DFT results

compound & space group & system & functional & remark & result & experimental value \\
\hline
InAlPBi & P3m1 & on the lattice of InAlPSb & PBEsol & - & elastic constant C44 17.91 GPa; Poisson's ratio (Hill average) 0.335; longitudinal speed of sound in a polycrystal 4.047 km/s; transverse speed of sound in a polycrystal 2.017 km/s; elastic Debye temperature 224.0 K & - \\
La1 Mg2 Sr1 & Fm-3m & - & PBEsol & - & elastic constant C44 29.09 GPa; Poisson's ratio (Hill average) 0.242; longitudinal speed of sound in a polycrystal 3.864 km/s; transverse speed of sound in a polycrystal 2.255 km/s; elastic Debye temperature 233.6 K & - \\
Ag1 K5 O2 Po1 & P4/mmm & - & PET-MAD-S 1.6 (machine-learned potential) & - & elastic constant C44 6.97 GPa; Poisson's ratio (Hill average) 0.304; longitudinal speed of sound in a polycrystal 3.361 km/s; transverse speed of sound in a polycrystal 1.782 km/s; elastic Debye temperature 190.3 K & - \\
Al7 As2 N5 & R3m & - & MACE-MPA-0 (machine-learned potential) & - & elastic constant C44 6.60 GPa; Poisson's ratio (Hill average) 0.369 & - \\
Pt3 S1 Se1 Tl2 & R3m & - & MACE-MPA-0 (machine-learned potential) & doubtful: it relaxed to a cell whose proportions differ from the given one's by over 8% & elastic constant C44 9.34 GPa; Poisson's ratio (Hill average) 0.403; longitudinal speed of sound in a polycrystal 1.481 km/s; transverse speed of sound in a polycrystal 0.598 km/s; elastic Debye temperature 70.29 K & - \\
Al1 Ga1 Mn4 N2 & P-6m2 & - & PET-OMat-S (machine-learned potential) & - & elastic constant C44 83.19 GPa; Poisson's ratio (Hill average) 0.274; longitudinal speed of sound in a polycrystal 6.300 km/s; transverse speed of sound in a polycrystal 3.514 km/s; elastic Debye temperature 524.4 K & - \\
Ca2 Ge3 Li1 Pt4 & P-4m2 & - & MACE-MPA-0 (machine-learned potential) & - & elastic constant C44 26.10 GPa; Poisson's ratio (Hill average) 0.401; longitudinal speed of sound in a polycrystal 3.452 km/s; transverse speed of sound in a polycrystal 1.401 km/s; elastic Debye temperature 177.8 K & - \\
Pd4 W1 & I4/m & - & SevenNet-l3i5 (machine-learned potential) & - & elastic constant C44 72.30 GPa; Poisson's ratio (Hill average) 0.374; longitudinal speed of sound in a polycrystal 4.532 km/s; transverse speed of sound in a polycrystal 2.030 km/s; elastic Debye temperature 275.3 K & - \\
Pb1 Pd1 Ti1 & F-43m & - & LDA & - & elastic constant C44 51.05 GPa; Poisson's ratio (Hill average) 0.350; longitudinal speed of sound in a polycrystal 4.329 km/s; transverse speed of sound in a polycrystal 2.079 km/s; elastic Debye temperature 258.5 K & - \\
Rb2Sn2AsBi & P3m1 & on the lattice of Rb2Sn2SbBi & PBEsol & - & elastic constant C44 10.80 GPa; Poisson's ratio (Hill average) 0.232; longitudinal speed of sound in a polycrystal 2.520 km/s; transverse speed of sound in a polycrystal 1.489 km/s; elastic Debye temperature 144.9 K & - \\
Ni1 Pd6 Zn1 & P4/mmm & - & MACE-MPA-0 (machine-learned potential) & - & elastic constant C44 79.99 GPa; Poisson's ratio (Hill average) 0.346; longitudinal speed of sound in a polycrystal 4.530 km/s; transverse speed of sound in a polycrystal 2.197 km/s; elastic Debye temperature 299.8 K & - \\
Bi1 Ga1 Ge1 Se1 & P3m1 & - & PET-OMat-S+D3(BJ) (machine-learned potential) & - & elastic constant C44 15.29 GPa; Poisson's ratio (Hill average) 0.273 & - \\
Nb4Zn3 & P6/mmm & - & PET-OMAD-S (machine-learned potential) & - & elastic constant C44 81.86 GPa; Poisson's ratio (Hill average) 0.276; longitudinal speed of sound in a polycrystal 5.502 km/s; transverse speed of sound in a polycrystal 3.062 km/s; elastic Debye temperature 405.1 K & - \\
Rh3 Zn2 & R-3m & - & MACE-MPA-0 (machine-learned potential) & - & elastic constant C44 37.94 GPa; Poisson's ratio (Hill average) 0.317; longitudinal speed of sound in a polycrystal 4.508 km/s; transverse speed of sound in a polycrystal 2.333 km/s; elastic Debye temperature 321.9 K & - \\
Cd1 Hf1 Rh4 Zn2 & P4/mmm & - & PET-MAD-S 1.6 (machine-learned potential) & - & elastic constant C44 92.72 GPa; Poisson's ratio (Hill average) 0.298; longitudinal speed of sound in a polycrystal 4.942 km/s; transverse speed of sound in a polycrystal 2.652 km/s; elastic Debye temperature 358.8 K & - \\
In1 Ni2 Pd1 & P4/mmm & - & PET-OMat-S (machine-learned potential) & - & elastic constant C44 79.69 GPa; Poisson's ratio (Hill average) 0.343; longitudinal speed of sound in a polycrystal 4.706 km/s; transverse speed of sound in a polycrystal 2.302 km/s; elastic Debye temperature 317.9 K & - \\
Cu5 Pd1 & P4/mmm & - & PET-OMat-S (machine-learned potential) & - & elastic constant C44 91.32 GPa; Poisson's ratio (Hill average) 0.367; longitudinal speed of sound in a polycrystal 4.648 km/s; transverse speed of sound in a polycrystal 2.128 km/s; elastic Debye temperature 308.1 K & - \\
Cs1 Ir1 O4 Rb2 & I-4m2 & - & SevenNet-0 (machine-learned potential) & - & elastic constant C44 7.35 GPa; Poisson's ratio (Hill average) 0.312; longitudinal speed of sound in a polycrystal 2.786 km/s; transverse speed of sound in a polycrystal 1.455 km/s; elastic Debye temperature 172.1 K & - \\
AuCu3-type YSn3 & Pm-3m & - & PBEsol & - & elastic constant C44 32.17 GPa; Poisson's ratio (Hill average) 0.359; longitudinal speed of sound in a polycrystal 3.535 km/s; transverse speed of sound in a polycrystal 1.656 km/s; elastic Debye temperature 189.7 K & Debye temperature 210 K (calorimetric) \\
Cu1 In2 Sb1 Se2 & I-4m2 & - & PBEsol & - & elastic constant C44 25.94 GPa; Poisson's ratio (Hill average) 0.337; longitudinal speed of sound in a polycrystal 3.718 km/s; transverse speed of sound in a polycrystal 1.844 km/s; elastic Debye temperature 204.4 K & - \\
Ba1 Cu1 La1 Mg2 & P4/mmm & - & SevenNet-l3i5 (machine-learned potential) & - & elastic constant C44 4.35 GPa; Poisson's ratio (Hill average) 0.346; longitudinal speed of sound in a polycrystal 3.058 km/s; transverse speed of sound in a polycrystal 1.486 km/s; elastic Debye temperature 159.7 K & - \\
Bi2 Ca1 O6 Zr1 & R3 & - & SevenNet-0 (machine-learned potential) & - & elastic constant C44 26.80 GPa; Poisson's ratio (Hill average) 0.332; longitudinal speed of sound in a polycrystal 3.885 km/s; transverse speed of sound in a polycrystal 1.948 km/s; elastic Debye temperature 260.9 K & - \\
Ir3 Nb1 & Pm-3m & - & optB88-vdW & - & elastic constant C44 241.4 GPa; Poisson's ratio (Hill average) 0.237; longitudinal speed of sound in a polycrystal 5.625 km/s; transverse speed of sound in a polycrystal 3.302 km/s; elastic Debye temperature 440.7 K & - \\
Co2 Pt2 Rh3 & R3m & - & MACE-MPA-0 (machine-learned potential) & - & elastic constant C44 90.98 GPa; Poisson's ratio (Hill average) 0.303; longitudinal speed of sound in a polycrystal 5.255 km/s; transverse speed of sound in a polycrystal 2.793 km/s; elastic Debye temperature 385.7 K & - \\
delta-AuSn & P63/mmc & - & PET-OMat-S (machine-learned potential) & - & elastic constant C44 20.48 GPa; Poisson's ratio (Hill average) 0.369; longitudinal speed of sound in a polycrystal 2.902 km/s; transverse speed of sound in a polycrystal 1.323 km/s; elastic Debye temperature 154.2 K & Poisson's ratio 0.3 (hexagonal, resonance) \\
Ag2 Pt5 Zr1 & I4/mmm & using the ZrPt5Cu2 cell parameters & EAM (force field) & - & elastic constant C44 109.4 GPa; Poisson's ratio (Hill average) 0.402; longitudinal speed of sound in a polycrystal 4.500 km/s; transverse speed of sound in a polycrystal 1.825 km/s; elastic Debye temperature 250.2 K & - \\
Cu3 Nb1 Te4 & I-42m & - & r²SCAN & - & elastic constant C44 14.05 GPa; Poisson's ratio (Hill average) 0.395; longitudinal speed of sound in a polycrystal 3.500 km/s; transverse speed of sound in a polycrystal 1.456 km/s; elastic Debye temperature 163.5 K & - \\
Y5Mn3Sb8 & R-3m & - & MACE-MPA-0 (machine-learned potential) & - & elastic constant C44 33.01 GPa; Poisson's ratio (Hill average) 0.274; longitudinal speed of sound in a polycrystal 3.567 km/s; transverse speed of sound in a polycrystal 1.990 km/s; elastic Debye temperature 218.7 K & - \\
Cd1 Cl6 Na2 Sn1 & R3 & - & PET-OMat-S (machine-learned potential) & - & elastic constant C44 10.89 GPa; Poisson's ratio (Hill average) 0.345; longitudinal speed of sound in a polycrystal 3.582 km/s; transverse speed of sound in a polycrystal 1.744 km/s; elastic Debye temperature 193.8 K & - \\
Au5 Pd1 & P4/mmm & - & PET-OMat-S (machine-learned potential) & - & elastic constant C44 29.02 GPa; Poisson's ratio (Hill average) 0.444; longitudinal speed of sound in a polycrystal 3.062 km/s; transverse speed of sound in a polycrystal 0.970 km/s; elastic Debye temperature 126.7 K & - \\
Pt3 Rh3 Ti2 & R-3m & - & PET-OMat-S (machine-learned potential) & - & elastic constant C44 126.5 GPa; Poisson's ratio (Hill average) 0.256; longitudinal speed of sound in a polycrystal 5.484 km/s; transverse speed of sound in a polycrystal 3.140 km/s; elastic Debye temperature 423.7 K & - \\
Ga1 N1 V6 & R-3 & - & MACE-MPA-0 (machine-learned potential) & - & elastic constant C44 21.38 GPa; Poisson's ratio (Hill average) 0.412; longitudinal speed of sound in a polycrystal 5.094 km/s; transverse speed of sound in a polycrystal 1.970 km/s; elastic Debye temperature 284.6 K & - \\